{"compound": "Al2GeSe", "space_group": "#122", "method": "DD-RSH-CAM", "calculated band gap Eg [eV]": 1.9}
{"compound": "tantalum selenide (Ta2Se)", "space_group": "#129", "system": "+3% (001) biaxial strain", "method": "HISS", "calculated band gap Eg [eV]": 0.0, "measured": "unstrained Ta2Se (P4/nmm): band gap = 0 eV (a metal, no gap)"}
{"compound": "ScHOSe", "space_group": "P21/m", "method": "HSE06", "calculated band gap Eg [eV]": 2.3}
{"compound": "RbLiAg2Te2", "space_group": "P-3m1", "method": "HSE06", "calculated band gap Eg [eV]": 1.4}
{"compound": "MgCu2SnOSe3", "space_group": "#8", "method": "PBEsol", "calculated band gap Eg [eV]": 0.0}
{"compound": "Li4NBr", "space_group": "#166", "method": "DD-RSH-CAM", "calculated band gap Eg [eV]": 3.6}
{"compound": "Al4GaN4As", "space_group": "Imm2", "method": "HSE06", "calculated band gap Eg [eV]": 0.0}
{"compound": "Ti6SiAs", "space_group": "Pm-3", "method": "LAK", "calculated band gap Eg [eV]": 0.0}
{"compound": "magnesium oxide", "space_group": "#160", "method": "r²SCAN+D4", "calculated band gap Eg [eV]": 4.3, "measured": "MgO (Fm-3m): band gap = 7.8 eV"}
{"compound": "LaCO", "space_group": "C2/m", "method": "r²SCAN+D3(BJ)", "calculated band gap Eg [eV]": 3.4}
{"compound": "copper indium aluminum selenide (Cu2InAlSe4)", "space_group": "#82", "method": "PBEsol", "calculated band gap Eg [eV]": 0.3}
{"compound": "Ta3Rh", "space_group": "Pm-3n", "method": "LDA", "calculated band gap Eg [eV]": 0.0, "measured": "band gap = 0 eV (A15, a metal, no gap)"}
{"compound": "Cu2ZnGeTe4", "space_group": "#82", "method": "HISS", "calculated band gap Eg [eV]": 1.0}
{"compound": "Ta-Pd compound Ta4Pd", "space_group": "#139", "method": "HSE12s", "calculated band gap Eg [eV]": 0.0}
{"compound": "Mg2Zn2STeSe2", "space_group": "#25", "method": "TASK", "calculated band gap Eg [eV]": 2.8}
{"compound": "In2AlAs2Sb", "space_group": "#119", "system": "P = 6 GPa", "method": "HSE06", "calculated band gap Eg [eV]": 1.2}
{"compound": "magnesium nickel sulfide (MgNi3S4)", "space_group": "#215", "method": "optB88-vdW", "calculated band gap Eg [eV]": 0.0}
{"compound": "yttrium scandium oxide (YScO4)", "space_group": "#8", "method": "r²SCANh", "calculated band gap Eg [eV]": 5.1}
{"compound": "AlGe3C3N", "space_group": "Pm", "method": "HSE06", "calculated band gap Eg [eV]": 2.8}
{"compound": "Ba3GeSn2O9", "space_group": "#164", "system": "same cell size and shape as Ba3PbSn2O9", "method": "r2SCAN", "calculated band gap Eg [eV]": 0.0}
{"compound": "Sb2AsS2", "space_group": "#12", "method": "HSE12s+SOC", "calculated band gap Eg [eV]": 0.6}
{"compound": "La-Ga compound La3Ga2", "space_group": "#139", "system": "-3% (001) biaxial strain", "method": "HSE06", "calculated band gap Eg [eV]": 0.0}
{"compound": "WTi5", "space_group": "C2/m", "method": "r2SCAN", "calculated band gap Eg [eV]": 0.0}
{"compound": "Hf2TiRh3", "space_group": "P4/mmm", "method": "HSE06", "calculated band gap Eg [eV]": 0.0}
{"compound": "In2Ga4As3Sb3", "space_group": "#156", "method": "HSE12", "calculated band gap Eg [eV]": 0.4}
{"compound": "Ti7NbC4", "space_group": "R3m", "method": "optB88-vdW", "calculated band gap Eg [eV]": 0.0}
{"compound": "VMnIrPt", "space_group": "Pmmm", "method": "PBEsol+SOC", "remark": "doubtful", "calculated band gap Eg [eV]": 0.0}
{"compound": "Nb-Cu-Au-Zn compound Nb3CuAu2Zn6", "space_group": "#65", "system": "uniaxial strain ∥ [010]: -3.6%", "method": "r2SCAN", "calculated band gap Eg [eV]": 0.0}
{"compound": "LiFeF6", "space_group": "R-3", "method": "GW (G0W0 from r²SCAN)", "calculated band gap Eg [eV]": 5.5}
{"compound": "ordered V3W0.5Mo0.5", "space_group": "#123", "method": "LDA (VWN)", "calculated band gap Eg [eV]": 0.0}
{"compound": "Tl2HgSiSe4", "space_group": "#121", "method": "HSE06", "calculated band gap Eg [eV]": 0.8}
{"compound": "K2AsBr5", "space_group": "#5", "system": "same cell size and shape as K2SbBr5", "method": "r²SCAN+D3(BJ)", "calculated band gap Eg [eV]": 2.5}